compound & space group & system & theory & remark & calculated band-gap energy [eV] & experiment \\
\hline
AlGaAs2 & No. 115 & on the lattice of AlGaP2 & HSE06@PBE & - & 1.92 & - \\
HfZrO4 & No. 115 & - & HSE06@PBE & - & 6.26 & - \\
InGaSb2 & No. 156 & -1.2% uniaxial strain along [11-20] & DFT (PBEsol) & - & 0.00 & unstrained Ga0.5In0.5Sb (alloy, F-43m): band gap = 0.34 eV \\
Ga4TeSe2S & No. 156 & - & DFT (LDA) & - & 0.42 & - \\
TaSbO5 & No. 10 & - & HSE06@PBE & - & 2.20 & - \\
ZrTi3Nb2N6 & No. 123 & +4.5% uniaxial strain along [100] & TPSS & - & 0.00 & - \\
KLaHf2O6 & No. 225 & at 12 GPa & r2SCAN+D3(BJ) & - & 3.49 & - \\
Sc3YGaN5 & R3m & - & DFT (PBE) & - & 0.38 & - \\
Sb4S3Se3 & No. 6 & +0.5% uniaxial strain along [010] & hybrid DFT (HSE06) & - & 1.41 & Sb4S3Se3 (alloy, Pnma): band gap = 1.33 eV (nanostructure, optical absorption) \\
Si8CGe7 & No. 38 & - & DFT (PBE) & - & 0.00 & - \\
W3MoSe8 & No. 187 & +0.5% biaxial strain in the (0001) plane & HSE06@PBE & - & 1.21 & - \\
rock-salt CaSe & - & +1.12% shear strain between [001] and [110] & GW (G₀W₀@PBE) & - & 3.56 & unstrained CaSe (NaCl structure, Fm-3m): band gap = 3.85 eV (2 K, indirect, X-Gamma) \\
TaNbO5 & No. 31 & - & WC & - & 2.16 & - \\
RuIr3Ni2 & No. 156 & - & DFT (PBEsol) & - & 0.00 & - \\
TaNb2VO10 & No. 6 & -2.4% uniaxial strain along [010] & hybrid DFT (HSE06) & - & 2.95 & - \\
InGaPAs & P3m1 & - & hybrid DFT (HSE06) & - & 0.67 & - \\
4H-SiC & - & +3% biaxial strain in the (0001) plane & DFT (PBE) & - & 1.99 & unstrained SiC (4H, P63mc): band gap = 3.26 eV (indirect) \\
PdTa2S3Se3 & - & freestanding sheet & DFT (PBE) & - & 0.00 & - \\
Al4HfZrC5 & No. 160 & +0.75% uniaxial strain along [11-20] & AM05 & - & 0.00 & - \\
α-SnSe & - & - & GW (G₀W₀@PBE) & doubtful: the k-points may have missed a band edge, or a crossing of bands & 0.92 & band gap = 0.9 eV (approximate) \\
Ga4AlN5 & I-4m2 & -0.75% biaxial strain in the (100) plane & DFT (PBEsol) & - & 2.16 & Al0.2Ga0.8N (alloy, P63mc): band gap = 3.81 eV (film, photoluminescence peak) \\
La2Au2GeSn & No. 156 & - & DFT (PBEsol) & - & 0.00 & - \\
Sn3C2Ge & No. 186 & -1.5% biaxial strain in the (0001) plane & optB88-vdW & - & 0.00 & - \\
tetragonal BaSnF4 & - & -2.4% biaxial strain in the (001) plane & hybrid DFT (HSE06) & - & 4.50 & - \\
LiAuCuTl & No. 216 & - & DFT (PBEsol) & - & 0.00 & - \\
GaAlAsSb & No. 156 & -1.6% biaxial strain in the (0001) plane & HSE06@PBE & - & 0.85 & - \\
spinel Co2TiO4 & No. 227 & - & hybrid DFT (HSE06) & - & 0.00 & - \\
GeO & No. 129 & at 1 GPa & GW (G₀W₀@PBE) & - & 1.20 & - \\
WMoO6 & - & freestanding sheet & HSE03 & - & 0.84 & - \\
monoclinic NaOH & P21/m & +0.8% uniaxial strain along [001] & GLLB-SC & - & 6.86 & - \\
Mg2STe & No. 123 & - & GW (G₀W₀@PBE) & - & 1.93 & - \\
Ga5AlPAs5 & No. 156 & - & DFT (PBE) & - & 0.49 & - \\